ScCsTl2F6 (No. 87); LDA (VWN); calculated band gap 3.91 eV
ordered InSe0.5S0.5 (No. 31); DFT-LDA; mean electron effective mass 0.30 electron masses
TiHf2NbO8 (Cmmm), +0.8% biaxial strain in the (001) plane; GGA-PBEsol; largest spin moment on one atom 0.435 μB; energy relative to the unstrained cell 1.496 meV/atom; mean in-plane stress, positive in tension 2.886 GPa
ZnNi2Zr2Ge (No. 38), +1% uniaxial strain along [010]; GGA-PBE; volume 15.5 Å³ per atom
CaCsIBr2 (No. 123); PET-OMAD-S (machine-learned potential); bulk modulus 20 GPa
Nb2TaC3 (No. 164); LDA (VWN); density of states within about 0.2 eV of the Fermi level 0.345 states/eV per atom
sulvanite-type copper niobium sulfide, +2% uniaxial strain along [001]; AM05+U (remark: without LO-TO splitting); highest zone-center phonon frequency 440 cm⁻¹ [experiment: unstrained Cu3NbS4 (P-43m): highest zone-centre phonon = 440 cm⁻¹ (infrared reflectivity)]
cubic SrTiO3 (Pm-3m), -0.8% uniaxial strain along [110]; DFT-LDA; volume 11.4 Å³ per atom [experiment: unstrained SrTiO3 (Pm-3m): volume = 11.85 Å³/atom (diffraction)]